orthorhombic MnCoNi2 (110) surface in Pmmm, film thickness 3.9 Å; DFT-LDA (remark: not the ground state); theoretical band gap 0.00 eV
ZrHfO4 in Pmmn, (010) surface, 7.1 Å film; r²SCAN; theoretical band gap 4.05 eV
Al4Te2SeS, sheet; HSE06+D3(BJ); theoretical band gap 2.47 eV
hexagonal lithium iodate (LiIO3) in P63, (10-10) face, film thickness 9.4 Å; WC; theoretical band gap 3.52 eV [experiment: bulk LiIO3 (P63): band gap 4.37 eV (room-temperature experimental gap)]
trigonal Hf2ZrW3N6 in P3; GGA-PBEsol; theoretical band gap 0.00 eV
Cr3Te4 in C2/m; HSE; theoretical band gap 0.00 eV
Bi2Sb2Se3Te2S in Cm; HSE (remark: doubtful: the gap is so narrow that the bands may be crossed or inverted); theoretical band gap 0.03 eV
orthorhombic ordered In0.2Al0.8P0.6As0.4 in Imm2; DFT-LDA; theoretical band gap 1.25 eV
monoclinic ordered WSe1.5Te0.5 in C2/m, ultrathin sheet, 1L nanosheet; HSE06@PBE; theoretical band gap 1.98 eV
Cd2HgSe2S in P3m1; r²SCAN; theoretical band gap 0.18 eV
rhombohedral ordered InP0.4As0.2Sb0.4 (11-20) surface in R3m, film thickness 8.7 Å; HSEsol; theoretical band gap 1.41 eV
rhombohedral ordered Hf0.5Zr0.5C (10-10) surface in R-3m, film thickness 4.7 Å; GGA-PBE; theoretical band gap 0.00 eV
monoclinic ordered BiSbSe0.5Te2.5 in Cm, ultrathin sheet, 1L nanosheet; HSE; theoretical band gap 1.10 eV
MoSi2-type Hf2Cu (100) surface, film thickness 6.3 Å; GGA-PBE; theoretical band gap 0.00 eV
CdSc2Se4 in P-42m; HSE; theoretical band gap 2.71 eV
wurtzite Si0.5Ge0.5 (11-20) surface in P63mc, H-passivated thin film, t = 7.9 Å; DFT-LDA; theoretical band gap 1.67 eV [experiment: Si0.5Ge0.5 (alloy, amorphous): optical gap 1.43 eV (film, hydrogenated a-Si,Ge:H, about 50 at.% Ge, magnetron sputtered, Tauc plot)]
Ga3PAsSb in Imm2, (010) surface, 6.1 Å film; HSE; theoretical band gap 0.00 eV
NaCl-type sodium iodide (110) surface, film thickness 9.1 Å; vdW-DF-cx; theoretical band gap 3.17 eV [experiment: bulk NaI (Fm-3m): band gap 5.9 eV]
ordered ZrSe0.5S1.5, ultrathin sheet; HSE06@PBE; theoretical band gap 1.77 eV
CaMg2Bi2 in P-3m1; PBE0@PBE; theoretical band gap 1.71 eV
alpha-LiAlO2 in R-3m, (11-20) surface, 5.7 Å film; revPBE; theoretical band gap 3.63 eV
dicobalt boride (Co2B), (101)-cut slab, thickness of about 8 Å, with substitution of the outermost B by C; optB88-vdW; theoretical band gap 0.00 eV
Ba2TiSnO6 in Fm-3m; HSEsol; theoretical band gap 4.20 eV
HfTiSSe3 in C2/m; HSEsol; theoretical band gap 0.28 eV
hexagonal gallium selenide (GaSe) in P63/mmc, (10-10) face, film thickness 13.3 Å; GGA-PBE; theoretical band gap 0.00 eV [experiment: bulk GaSe (phase not stated): band gap 2.0 eV]
wurtzite aluminum phosphide (10-10) surface in P63mc, film thickness 6.6 Å; DFT-LDA; theoretical band gap 1.72 eV [experiment: bulk AlP (zincblende, F-43m): band gap 2.45 eV (298 K, indirect)]
ZnSiN2 in P3m1, (11-20) surface, 4.6 Å film; revPBE+D3(BJ); theoretical band gap 1.19 eV
monoclinic ordered LaSc4Al0.5In0.5N6 in C2/m; DFT-LDA; theoretical band gap 0.54 eV
monoclinic Si6C3SnGe2 (010) surface in Cm, film thickness 10.8 Å; r²SCAN+SOC; theoretical band gap 0.00 eV
tetragonal Hf6TaWC8 in I4/mmm; GGA-PBE; theoretical band gap 0.00 eV
hexagonal ordered Zr0.5Ti0.5Ge (11-20) surface in P-6m2, film thickness 5.9 Å; GGA-PBE; theoretical band gap 0.00 eV
orthorhombic ordered W0.5Mo0.5Se2 in Pmmn, ultrathin sheet, 1L nanosheet; HSE; theoretical band gap 2.05 eV [experiment: W0.5Mo0.5Se2 (monolayer, P63/mmc): optical gap 1.65 eV (monolayer, 12 K, photoluminescence)]